Simulation summary

Compound  Symmetry  Case  Functional  Remark  ω_max(Γ) [1/cm]  measured
Br8 Sb1 V1  P2  -  SevenNet-l3i5+D3(BJ) (machine-learned potential)  without LO-TO splitting  328  -
ordered Hf0.5Zr0.5O2  I-4m2  +1.5% [110]/[001] shear strain  DFT (r2SCAN)  without LO-TO splitting  637  -
Hg1 Se4 Si1 Zn1  I-4  -  DFT (PBE)  without LO-TO splitting  401  -
LiH (lithium hydride)  Fm-3m  -  DFT (r2SCAN)  without LO-TO splitting  606  highest zone-centre phonon 592 cm⁻¹ (zone-centre TO phonon)
Li1 P1 S4 Zn1  I-4  -  DFT (PBE)  without LO-TO splitting  527  -
Mn-Pt-Zn compound Mn2PtZn  P4mm  -  MACE-MPA-0 (machine-learned potential)  not the ground state; doubtful: it relaxed to a cell whose proportions differ from the given one's by over 8%; without LO-TO splitting  209  -
rock-salt ZnO  Fm-3m  (001) biaxial strain, ε = -0.5%  r²SCAN+D3(BJ)-ATM  without LO-TO splitting  264  unstrained ZnO (P63mc): highest zone-centre phonon 551.7 cm⁻¹ (single crystal, 10 K, inelastic neutron scattering)
B2 AlRh  -  -  MACE-MPA-0 (machine-learned potential)  without LO-TO splitting  262  -